Computed values

We ran WC on ordered Cd0.5Zn0.5S (space group R3m, no. 160) (remark: without LO-TO splitting) and found that its maximum zone-center phonon frequency (no LO-TO splitting) is 328 cm^-1. We ran DFT-HSE06 on a freestanding sheet of GeS (in the GeSe lattice) and found that its electron affinity (EA) is 3.3 eV. When zirconium molybdenum nitride (Zr2MoN3) (space group P-3m1, no. 164) is calculated with PET-MAD-S 1.6 (machine-learned potential), the elastic tensor component C44 is 164.0 GPa, the Poisson's ratio (Voigt–Reuss–Hill average) is 0.336, the isotropic aggregate VP is 6.754 km/s, the shear sound speed (polycrystalline) is 3.357 km/s and the Debye temperature from elastic wave velocities is 497.5 K. We ran DFT-PBEsol on ordered Cd0.5Zn0.5S0.5Se0.5 (space group Pmm2, no. 25) (+1.2% axial strain in the [010] direction) and found that its harmonic average of the effective mass of holes over crystal directions is 0.232 m_0, its energy difference ΔE with respect to the unstrained lattice is 0.567 meV atom⁻¹ and its tension-positive uniaxial stress is 0.747 GPa. When mercury barium copper oxide (HgBa2CuO4) (space group P4/mmm, no. 123) is calculated with DFT-PBEsol, the volume per atom is 18 Å³ per atom. When sinoite (Si2N2O) (+1% biaxial strain parallel to (100)) is calculated with PBE0@PBE, the calculated lowest direct bandgap is 7.156 eV. When B2NP (space group P3m1, no. 156) is calculated with DFT-PBE, the lattice parameter a is 2.897 angstrom, the lattice parameter c is 4.871 angstrom, the calculated density is 3.124 g/cm3 and the mean distance to the closest neighbouring atom is 1.700 angstrom. We ran DFT-HSE06 on Sn3CdO4 (space group P4mm) and found that its calculated band gap is 1.1 eV. We ran DFT-PBEsol on alpha-Zr (at p = 2 GPa) (remark: doubtful) and found that its average electron speed at the Fermi level is 3.461 10⁵ m/s. We ran DFT-PBE on cubic perovskite CdRbF3 (shear strain of +0.75% between the [001] and [110] directions) and found that its electron band mass is 0.43 m_0. When platinum sulfide (PtS2) (space group P-3m1, no. 164) (+2% biaxial strain parallel to (0001)) is calculated with DFT (LDA), the volume per atom is 17 Å³ per atom. In the lab, unstrained PtS2 (P-3m1) shows a volume of 18.26 Å³/atom (diffraction). We ran DFT (LDA) on MoTiSe2Te2 (space group Pm, no. 6) and found that its mean density of states in a window of roughly ±0.4 eV centred on EF is 0.646 states/eV per atom. We ran DFT-HSE06 on a freestanding sheet of NbSeI2 and found that its electron affinity (EA) is 4.4 eV. We ran PW91 on 3C-SiC (space group F-43m, no. 216) (remark: doubtful: it includes the strain energy of another functional's geometry) and found that its relative energy vs. the Cm polymorph is -628.5 meV atom⁻¹. When Ta2WS6 (space group Cm) (+2.25% biaxial strain in the (001) plane) is calculated with PBE+D3(BJ), the maximum distance from W to its first-shell neighbors is 2.436 angstrom and the strain perpendicular to the (001) plane is -0.697 %. We ran DFT-PBEsol on a freestanding sheet of In3SbTe6 (in the Bi3SbTe6 lattice) and found that its mean distance to the closest neighbouring atom is 2.872 angstrom, its vertical distance between the top and bottom atoms is 7.203 angstrom and its ⟨dNN⟩ (In site, 6-fold coordination) is 3.055 angstrom.